Calculations on the (110) surface of Hf3ZrPd2 (space group P4mm) (9.3 Å film) with optB88-vdW yield a calculated energy band gap of 0.00 eV. With HSE06, we obtain for trigonal Cu2 La1 Sb2 Sr1 (11$\bar{2}$0) (space group No. 164) (6.6 Å thin film) a calculated energy band gap of 0.00 eV. With mTASK, we obtain for orthorhombic Al3 P2 Sb1 (space group No. 44) a calculated energy band gap of 1.70 eV. Calculations on orthorhombic Mn5 Ta1 (space group No. 65) with PBEsol yield a calculated energy band gap of 0.00 eV. Calculations on the (110) surface of La2Ni2Au (space group Cmmm) (11.3 Å film) with HSE06 yield a calculated energy band gap of 0.00 eV. Calculations on orthorhombic Ga2 Mg4 Sr1 (100) (space group No. 65) (11.3 Å thin film) with optB88-vdW yield a calculated energy band gap of 0.00 eV. Calculations on orthorhombic Li2 O3 Zr1 (space group No. 65) with HSE06 yield a calculated energy band gap of 5.16 eV. In experiments on Li2 O3 Zr1 (C2/c), the smallest direct gap is 5.5 eV (powder, UV-vis diffuse reflectance). Calculations on tetragonal Au1 P1 Sr1 (100) (space group No. 119) (4.3 Å thin film) with r2SCAN+SOC yield a calculated energy band gap of 0.00 eV. With r2SCAN+SOC, we obtain for the (311) surface of W (space group Pm-3n) (3.6 Å film) a calculated energy band gap of 0.00 eV. Experiment gives bulk W (β, Pm-3n) a band gap of 0 eV (a metal, no gap). Calculations on tetragonal ordered Cd$_{0.6}$Zn$_{0.4}$Te (space group No. 119) with r2SCAN yield a calculated energy band gap of 1.30 eV. In the lab, Cd0.6Zn0.4Te (alloy, F-43m) shows a band gap of 1.84 eV (film, 4.5 K, exciton photoluminescence plus binding energy). With HLE17, we obtain for tetragonal Fe4 Hf5 Pd1 (space group No. 123) a calculated energy band gap of 0.00 eV. Calculations on cubic Te (110) (space group No. 221) (11.1 Å thin film) with HSE06 yield a calculated energy band gap of 0.00 eV. In the lab, bulk Te (hexagonal) shows a band gap of 0.32 eV (300 K, direct). Calculations on the (11-20) surface of Y3C2 (space group P-3m1) (3.6 Å film) with PBEsol yield a calculated energy band gap of 0.00 eV. Calculations on monoclinic Ag1 S1 Se1 Y1 (001) (space group No. 4) (13.0 Å thin film) with r2SCAN yield a calculated energy band gap of 1.95 eV. With HSE06, we obtain for monoclinic Co1 Si1 Zr1 (010) (space group No. 11) (3.8 Å thin film) (remark: doubtful) a calculated energy band gap of 0.45 eV. With PBEsol, we obtain for AuAsTe (space group Pnma) a calculated energy band gap of 0.00 eV.